First-principles data

Within PBEsol, V(Cd)^0 in ordered Cd0.75Hg0.25Se in P-43m, cubic (32 atoms per supercell, pure elements as reference) is found to have a defect formation enthalpy ΔHf of 3.06 eV.

Nb3NiZn in I4mm was studied in PBE, where its lattice parameter along the a axis equals 3.292 angstrom, its cell parameter along the c axis equals 14.74 angstrom, its ρ_calc equals 8.373 g cm⁻³, its average nearest-neighbor distance equals 2.720 angstrom and its min. internuclear distance equals 2.657 angstrom.

Within PET-OMat-S (machine-learned potential), SbAs in R3m, rhombohedral is found to have a volume per atom of 26.5 Å^3/atom. As measured, SbAs (R-3m) has a volume of 25.35 Å³/atom (diffraction).

Se substituting for As in GaInAsSb in R3m (1 in 7) was studied in PBE, where its D(E) averaged from about 0.4 eV below to about 0.4 eV above EF equals 0.157 states/eV per atom.